Calculated properties

clinoenstatite-type MgGeO3, point defect Mo_Mg (site 2 of 2), x_Mo = 12.5% by DFT-HSE06 (remark: doubtful: the moment doesn't fit the electron count, so bands are partly filled on this k-mesh) => theoretical largest eigenvalue gap in the neighborhood of the Fermi level 1.887 eV, theoretical ε(lowest unoccupied) − ε(highest occupied) 0.000 eV, total spin moment per cell 2.25 μ_B, largest atomic spin magnetic moment 1.910 μ_B [experiment: undoped MgGeO3 (Pbca): optical gap = 5.68 eV (polycrystal, 295 K, diffuse reflectance)]
ordered GaSe0.75S0.25 [Pmc2_1], point defect Vac_Ga^0 (site 3 of 4), supercell of 32 atoms by HSE06+D3(BJ) (remark: doubtful: the cells may be in different spin or electronic states, so their differences needn't come from the stated change) => theoretical largest eigenvalue gap in the neighborhood of the Fermi level 1.764 eV
Cs2PSe5 [P-1], point defect Vac_Se^0 (site 5 of 5), supercell of 32 atoms by DFT-HSE06 => theoretical largest eigenvalue gap in the neighborhood of the Fermi level 2.215 eV, theoretical ε(lowest unoccupied) − ε(highest occupied) 2.215 eV
Cu3PS4 [Pmn2_1], point defect Sb_S (site 2 of 3), x_Sb = 3.12% by GW (G0W0@r2SCAN) => theoretical largest eigenvalue gap in the neighborhood of the Fermi level 0.688 eV
Zn3AsBr2I [Pm], neutral Br-on-As antisite, 28-atom cell by HSEsol => theoretical largest eigenvalue gap in the neighborhood of the Fermi level 1.516 eV, theoretical ε(lowest unoccupied) − ε(highest occupied) 1.516 eV
CsLi2H3O3 [P2_1/m] by evGW0@r2SCAN => theoretical largest eigenvalue gap in the neighborhood of the Fermi level 7.460 eV, theoretical ε(lowest unoccupied) − ε(highest occupied) 7.460 eV
Cu2HgI4 [P-42m], point defect Vac_I^0, supercell of 28 atoms by DFT-PBEsol => theoretical largest eigenvalue gap in the neighborhood of the Fermi level 0.642 eV, theoretical ε(lowest unoccupied) − ε(highest occupied) 0.000 eV [experiment: Cu2HgI4 (I-42m): band gap = 1.96 eV (film, optical measurement)]
CdInAsS [R3m] by DFT-HSE06 => theoretical largest eigenvalue gap in the neighborhood of the Fermi level 0.856 eV, theoretical ε(lowest unoccupied) − ε(highest occupied) 0.856 eV